B1WC predicts that Hg2GeSiAs4 (I-4) (+2% uniaxial strain along [001]) has an energy relative to the unstrained cell of 1.611 meV/atom and a uniaxial stress, positive in tension of 1.143 GPa. WC gives γ′-trinickel aluminide a density of states within about 0.2 eV of the Fermi level of 1.079 states/eV per atom, a mean Fermi velocity of 2.173 10⁵ m/s, a spin polarisation near the Fermi level of -17.59 % and a largest spin moment on one atom of 0.148 μB. In the lab, it shows an ordered moment of 0.075 μB (cubic Cu3Au type (L1_2), for Ni, magnetisation). r2SCAN+rVV10 predicts that CsRbSn2O3 (R-3m) has a volume of 24.2 Å³ per atom. DFT (r2SCAN) gives PtTe3 (P4/mmm) a density of 9.240 g/cm³, a mean distance to the nearest neighbour of 2.921 Å, a lattice constant a of 4.216 Å, a lattice constant c of 5.842 Å and a mean distance from the Pt site to its 6 nearest neighbours of 2.961 Å. DFT-PBEsol gives V2In (I4/mmm) (uniaxial strain ε = +3% along [001]) a resistivity times mean free path, ρλ (in the basal plane) of 8.950 10⁻¹⁶ Ω m², a resistivity times mean free path, ρλ (along c) of 51.13 10⁻¹⁶ Ω m², an energy relative to the unstrained cell of 6.925 meV/atom and a uniaxial stress, positive in tension of 4.616 GPa. DFT-PBEsol gives Hg3Se2Te (P3m1) a volume of 30.7 Å³ per atom. PBEsol+D3(BJ) predicts that tetragonal barium dioxide (I4/mmm) (uniaxial strain ε = -0.75% along [110]) has a calculated band gap of 2.09 eV. hybrid DFT (HSE06) predicts that Ti4RuPtSi4 (C2/m) has a volume of 14.7 Å³ per atom. MACE-MPA-0 (machine-learned potential) gives Al2NP (P3m1) a volume of 15.2 Å³ per atom. DFT-PBEsol predicts that ordered Sr0.25Ca0.75Sb2 (Cm) has a mean distance from Sr to its 10 nearest neighbours of 3.393 Å and a mean distance from Ca to its 10 nearest neighbours of 3.349 Å. hybrid DFT (HSE06) gives HfZnNi (I4mm) (remark: doubtful: it includes the strain energy of another functional's geometry) a formation energy of -0.26 eV per atom. DFT (r2SCAN) predicts that Rb2AcBiS4 (P2/m) has a lowest optical phonon at the zone centre (negative if imaginary) of -46.32 cm⁻¹, a mean electronic relative permittivity of 5.229 and a long-wavelength refractive index (mean over directions) of 2.287. DFT-PBEsol gives Nb2C (P-3m1) a density of states within about 0.2 eV of the Fermi level of 0.478 states/eV per atom. PET-OMat-S (machine-learned potential) gives AlNb4 (C2/m) a lowest optical phonon at the zone centre (negative if imaginary) of 96.50 cm⁻¹. PET-OMat-S (machine-learned potential) predicts that MnCo2In (Fm-3m) has a bulk modulus of 142 GPa. DFT (LDA) predicts that NaCaSb (F-43m) has a volume of 31.1 Å³ per atom. WC gives Sr2HgO2Br2 (C2/m) (remark: without LO-TO splitting) a highest zone-center phonon of 576 cm⁻¹. DFT (LDA) predicts that Pb2SnBr6 (R-3m) has a formation energy of -1.09 eV per atom. PBEsol+DMFT predicts that Sr2RuGa (R3m) (at 4.5 GPa) has a largest lasting moment of a d shell in the paramagnet of 0.082 μB, a largest instantaneous moment of a d shell of 1.356 μB and a mass enhancement of the quasiparticles of 1.079. DFT (r2SCAN) gives Sr2ZnNBi (P21/m) (remark: without LO-TO splitting) a highest zone-center phonon of 612 cm⁻¹. PET-OMat-S (machine-learned potential) gives MgZnO2 (P3m1) (-2% biaxial strain in the (0001) plane) a volume of 12.1 Å³ per atom. DFT-PBEsol predicts that LiTaSe2 (P-6m2) (remark: without LO-TO splitting) has a highest zone-center phonon of 265 cm⁻¹. hybrid DFT (HSE06) predicts that Ga3P2Sb (Cm) (in the unit cell of Ga3As2Sb) has a calculated band gap of 0.30 eV. Experimentally, Ga3P2Sb (alloy, F-43m) has a band gap of 1.7 eV (film, spectroscopic ellipsometry). hybrid DFT (HSE06) predicts that YRhAuIn (Pmmm) has a calculated band gap of 0.00 eV. EAM (force field) gives Ti4W (I4/m) a bulk modulus of 148 GPa. hybrid DFT (HSE06) gives CuSi (Immm) (under 7.5 GPa) a volume of 13.3 Å³ per atom. DFT (LDA) gives FePtCu2 (P4mm) (in the unit cell of FeNiCu2) a calculated band gap of 0.00 eV. Stillinger-Weber (force field) gives Zn5S3SeTe (R3m) (+3% (10-10) biaxial strain) a volume of 23.1 Å³ per atom. BLYP gives scandium dioxide (ScO2) (C2/m) (uniaxial strain ε = -1.5% along [100]) a calculated smallest direct gap of 3.391 eV. r2SCAN+D4+SOC predicts that GaAlN2 (Pmn21) has a calculated band gap of 3.45 eV. DFT-PBEsol gives vanadium(IV) oxide (VO2) (P63mc) a magnetic moment of 0.33 μB per atom. DFT-PBEsol predicts that CdHf3N4 (Pm-3m) has a formation energy of -1.29 eV per atom.